Computed values

Q: What does DFT-PBEsol give for Al3In3N4As2 (No. 156) ((0001) in-plane biaxial strain of +0.75%)?
A: The atomic volume is 16.9 A^3/atom.

In experiments on unstrained Ga3Ni5 (Cmmm), the volume is 11.92 Å³/atom (diffraction).
Q: What does DFT-PBEsol give for δ-Ga3Ni5 (+1% strain applied along the [001] axis)?
A: The atomic volume is 11.5 A^3/atom.

Q: What does DFT-PBEsol give for tungsten molybdenum nitride (WMo5N6) (No. 12)?
A: The lattice parameter a is 14.71 angstrom, the lattice parameter b is 2.827 angstrom, the lattice parameter c is 5.658 angstrom, the crystallographic density Dx is 10.55 g/cm^3, the nearest-neighbor distance averaged over all atoms is 2.153 angstrom and the ∠(a, c) of the conventional cell is 90.02 °.

Task: estimate the DFT-r2SCAN result for SiGeP2O (No. 4) ((010) in-plane biaxial strain of +1%).
Answer: lattice parameter a 6.031 angstrom, lattice parameter b 5.934 angstrom, lattice parameter c 6.107 angstrom, crystallographic density Dx 3.038 g/cm^3, nearest-neighbor distance averaged over all atoms 1.920 angstrom and minimum distance from Ge to its nearest neighbors 1.829 angstrom

Task: estimate the DFT-r2SCAN result for δ-niobium mononitride.
Answer: DOS within ~0.2 eV of EF 0.475 states/eV per atom, ⟨vF⟩ 8.495 10⁵ m/s and E − E(I41md) 194.9 meV/atom

Q: What does PET-MAD-S 1.6 (machine-learned potential) give for lanthanum zinc silicide (LaZn3Si2) (No. 191)?
A: The GH is 27.69 GPa, the isotropic Young's modulus in the Voigt–Reuss–Hill (VRH) scheme is 74.94 GPa, the C11 is 124.3 GPa, the C12 is 64.75 GPa, the C13 is 60.73 GPa and the C33 is 146.1 GPa.

Q: What does PBE+U give for pseudobrookite ferric titanate?
A: The largest single-site spin moment (m_max) is 4.300 Bohr magnetons.

Task: estimate the DFT-PBEsol result for SrV2P4O14 (P-1) (-0.75% uniaxial strain along [010]).
Answer: lattice parameter a 4.814 angstrom, lattice parameter b 7.068 angstrom, lattice parameter c 7.870 angstrom, crystallographic density Dx 3.473 g/cm^3, nearest-neighbor distance averaged over all atoms 1.614 angstrom and minimum distance from V to its nearest neighbors 1.931 angstrom

Task: estimate the PET-MAD-S 1.6 (machine-learned potential) result for Ni4MgGa intermetallic (No. 187) (at 10 GPa).
Answer: atomic volume 11.1 A^3/atom

Task: estimate the EAM (force field) result for Au2Ag3Pd3 intermetallic (No. 99).
Answer: GH 37.46 GPa, isotropic Young's modulus in the Voigt–Reuss–Hill (VRH) scheme 103.4 GPa, C11 173.6 GPa, C12 133.4 GPa, C13 127.5 GPa and C33 165.4 GPa

Task: estimate the WC result for LaAs3O8 (No. 8) (remark: doubtful).
Answer: direction-averaged hole mass mh (harmonic mean) 3.687 m_0

Q: What does PBE+D3(BJ) give for GaAlIn4Se3S3 (No. 8)?
A: The direction-averaged hole mass mh (harmonic mean) is 0.428 m_0.

Q: What does DFT-r2SCAN give for a two-dimensional (2D) nanosheet of molybdenum rhenium sulfide (MoReS4)?
A: The electron work function is 4.63 eV.

Experimentally, MgV2O6 (monoclinic brannerite-type, C2/m) at ambient pressure has a highest zone-centre phonon of 922 cm⁻¹ (powder, 300 K, Raman).
Q: What does DFT-PBE give for magnesium metavanadate (MgV2O6) (No. 12) (at 10 GPa) (remark: without LO-TO splitting)?
A: The maximum zone-center phonon frequency (no LO-TO splitting) is 1010 cm^-1.

Q: What does PBE+D3 give for GeSSe (No. 156)?
A: The ΔHf is -0.21 eV/atom.

Task: estimate the DFT-r2SCAN result for calcium hafnium cadmium carbide (Ca3Hf3Cd2C2) (No. 115) ((001) in-plane biaxial strain of -1.5%).
Answer: atomic volume 20.8 A^3/atom

Task: estimate the DFT-PBE result for NiRuGeSi (No. 6) ((001) in-plane biaxial strain of -2%) (remark: doubtful).
Answer: DOS within ~0.2 eV of EF 0.303 states/eV per atom

Q: What does DFT-PBEsol give for ordered Ga0.5In0.5N (No. 166) (remark: doubtful)?
A: The mean electronic dielectric constant ε∞ is 9.614 and the directionally averaged long-wavelength refractive index is 3.101.

Task: estimate the DFT (LDA) result for ZrHfGe2O8 (No. 119).
Answer: atomic volume 11.5 A^3/atom

Q: What does PW91 give for fcc Sb (Fm-3m)?
A: The DOS within ~0.2 eV of EF is 0.696 states/eV per atom and the ⟨vF⟩ is 13.91 10⁵ m/s.

Task: estimate the GLLB-SC result for ZrSi3O8 (P3) (-0.8% uniaxial strain along [0001]).
Answer: computed minimum direct band gap 9.019 eV

As measured, unstrained Ga2O3 (corundum, R-3c) has a smallest direct gap of 5.32 eV.
Q: What does HSE06@PBE give for alpha-Ga2O3 (R-3c) (-1.5% uniaxial strain along [1-100])?
A: The computed minimum direct band gap is 4.624 eV.

Experiment gives GaN (wurtzite, P63mc) a band gap of 3.39 eV (298 K).
Task: estimate the DFT-r2SCAN result for GaN (P63/mmc).
Answer: computed electronic band gap 1.75 eV

In experiments on BP (F-43m), the highest zone-centre phonon is 794 cm⁻¹ (zinc blende, 300 K, Raman scattering).
Q: What does PBE+D4 give for zinc-blende boron phosphide (remark: without LO-TO splitting)?
A: The maximum zone-center phonon frequency (no LO-TO splitting) is 823 cm^-1.

Measurements on SrTl (Pm-3m) find a volume of 32.58 Å³/atom (diffraction).
Task: estimate the r2SCAN+D3(BJ) result for SrTl intermetallic (No. 221).
Answer: atomic volume 32.8 A^3/atom

Task: estimate the GW (G0W0@PBE) result for α-cesium tin triiodide.
Answer: computed electronic band gap 0.82 eV

Task: estimate the DFT-PBEsol result for tantalum aluminum carbide (Ta3Al3C5) (No. 194) (at 15 GPa).
Answer: atomic volume 10.4 A^3/atom

Q: What does DFT-PBEsol give for SnGe3Se2Te2 (No. 6)?
A: The electron effective mass is 0.24 m_0.

Q: What does WC give for cubic cesium lead trifluoride ((001) in-plane biaxial strain of +1%)?
A: The strain energy per atom is 1.537 meV/atom and the average in-plane stress (tensile positive) is 1.041 GPa.

Q: What does rev-vdW-DF2 give for Ge8SSe4Te3 (No. 6)?
A: The atomic volume is 25.0 A^3/atom.

Experimentally, unstrained ZnTe (F-43m) has a band gap of 2.26 eV.
Task: estimate the HSE06@PBE result for zinc telluride (ZnTe) ((001) biaxial strain, ε∥ = +3%, ε⊥ = 0).
Answer: computed minimum direct band gap 1.831 eV

Task: estimate the HSE06@PBE result for PbSnSTe (No. 160) (at 4.5 GPa) (remark: doubtful: the gap is so narrow that the bands may be crossed or inverted).
Answer: computed electronic band gap 0.02 eV